Calculated properties

- monoclinic Al5Rh2Ti (space group P2/m, monoclinic): MACE-MPA-0 (machine-learned potential) formation energy -0.54 eV/atom
- orthorhombic Rh2Ta (space group Immm, orthorhombic): DFT-PBEsol formation energy -0.41 eV/atom
- tetragonal NiV2 (space group I4/mcm, tetragonal): DFT-PBEsol formation energy -0.07 eV/atom
- triclinic C16H22Br6F2As2Sn (space group P-1, triclinic): rev-vdW-DF2 (remark: doubtful: the cell isn't fully relaxed) theoretical Eg^dir 1.561 eV
- monoclinic Nb2Ti3C4 (space group C2/m, monoclinic): MS0 DOS within ~0.2 eV of EF 0.332 states/eV per atom
- double perovskite YNaCs2Br6: DFT-PBEsol cell parameter a 11.22 Å, ρ 4.029 g/cm^3, average nearest-neighbour interatomic distance 3.006 Å, minimum first-shell distance around Cs 3.968 Å, maximum distance from Cs to its first-shell neighbors 3.968 Å; vs experiment: a = 11.305 Å (diffraction); YNaCs2Br6 (Fm-3m): density = 3.9 g/cm³ (Ce-doped)
- Be3SeTe2 (space group Cc): DFT-r2SCAN hole effective mass (harmonic mean over directions) 0.358 m0
- Zr8Fe2InGa5 (space group I4/mmm): DFT-PBEsol formation energy -0.43 eV/atom